## WHfC(112̄0) slab [P3m1], 4.6 Å film
SevenNet-l3i5 (machine-learned potential) results
surface formation energy: 3.0 J/m^2

## rocksalt calcium selenide
HSE06@PBE results
calculated smallest direct gap: 4.181 eV
experimental value: smallest direct gap = 4.9 eV (at an unstated temperature)

## InN (indium nitride) [F4̄3m], (110) surface, 7.0 Å film
DFT (PBEsol) results
mean nearest-neighbour distance: 2.101 angstrom
slab thickness between the outermost nuclei: 5.394 angstrom
shortest interatomic distance: 2.060 angstrom

## TiSi (titanium monosilicide) [P6₃/mmc], (101̄0) surface, 5.9 Å film
DFT (PBEsol) results
remark: doubtful
N(E) within ~0.2 eV of E_F: 0.415 states/eV per atom

## Ti3AlC2 [P63/mmc], P substituting for C, 25% P
PW91 results
N(E) within ~0.4 eV of E_F: 0.488 states/eV per atom

## AlInScN₃ [P3m1], neutral Al vacancy (V_Al), 24-atom cell
DFT (PBE) results
average outward displacement of the defect's nearest neighbors: 0.145 angstrom
largest displacement of a host atom: 0.179 angstrom

## HfZrO4 [P-4m2], neutral O vacancy (next to 2 Hf), 24-atom cell
DFT (PBE) results
calculated largest E_g near the Fermi energy: 2.685 eV
calculated E_gap (HOMO-LUMO): 1.265 eV

## TiAu, (110) film, about 7 Å thick, with Cu for the outermost Au
DFT (LDA) results
N(E) within ~0.2 eV of E_F: 1.378 states/eV per atom
spin polarization near the Fermi level: -4.43 %
maximum local spin moment: 0.689 μ_B

## ZnTe [P63mc]
DFT (PBEsol) results
calculated largest E_g near the Fermi energy: 1.296 eV
calculated E_gap (HOMO-LUMO): 1.296 eV
experimental value: ZnTe (F-43m): band gap = 2.26 eV (bulk)

## Zn₂MgO₃ [P2₁], Mg-site Sb (Sb_Mg), 1 in 4
SCAN results
calculated largest E_g near the Fermi energy: 1.699 eV
calculated E_gap (HOMO-LUMO): 0.000 eV
experimental value: Zn2MgO3 (alloy, P63mc): band gap = 3.99 eV (film, optical transmission)

## NbVO₄(100) slab [I4̄m2], 5.8 Å film
RPBE results
N(E) within ~0.2 eV of E_F: 0.268 states/eV per atom
spin polarization near the Fermi level: 34.24 %
maximum local spin moment: 1.420 μ_B

## GaPt₂Sb [Pmn2₁]
DFT (PBEsol) results
cell length a: 3.826 angstrom
b: 5.998 angstrom
c-axis lattice parameter: 6.168 angstrom
volumetric mass density: 13.65 g/cm³
mean nearest-neighbour distance: 2.585 angstrom
shortest interatomic distance: 2.533 angstrom

## In₃P₂As(112̄0) slab [P3m1], 8.3 Å film
DFT (LDA) results
mean nearest-neighbour distance: 2.521 angstrom
slab thickness between the outermost nuclei: 7.020 angstrom
shortest interatomic distance: 2.494 angstrom

## PdPtGeSi [Pmc2₁]
vdW-DF-C09 results
calculated band gap: 0.0 eV

## ZrMoN2 [P-6m2], neutral Zr-on-Mo antisite, 36-atom cell, from the pure elements
DFT (PBEsol) results
formation enthalpy: -2.7 eV

## Cu2WS2Se2 [Cmm2], sheet, 2 layers
PBE+D3(BJ) results
remark: doubtful
EA: 4.4 eV

## Nb₂Ta₃(001) slab [C2/m], 10.3 Å film
DFT (PBE) results
N(E) within ~0.2 eV of E_F: 1.220 states/eV per atom

## MoSeTe [Pmn2₁], 2D form, 1 layer
PBE+D3(BJ) results
formation enthalpy: -0.3 eV per atom

## AlAuAsBr(010) slab [Cc], 9.1 Å film
DFT (PBEsol) results
surface formation energy: 0.3 J/m^2

## wurtzite indium phosphide, neutral In vacancy (V_In), 36-atom cell
BLYP results
remark: doubtful: the moment doesn't fit the electron count, so bands are partly filled on this k-mesh
net magnetic moment of the simulation cell (spin only): 1.5 μ_B
maximum local spin moment: 0.473 μ_B

## CdAg₂Mg(110) slab [Fm3̄m], 9.3 Å film
DFT (r2SCAN) results
work function: 4.3 eV

## In₂SeS [P6₃mc], 2D form, 2 layers
rVV10 results
remark: doubtful
EA: 5.3 eV

## Sn₂GeSi(112̄0) slab [R3m], 4.2 Å film, hydrogen-capped
DFT (PBEsol) results
surface energy referenced to the bulk and molecular H₂: 0.219 J/m^2

## Bi₂Sb₄Se₆Te₃, 2D form
hybrid DFT (HSE06) results
EA: 4.7 eV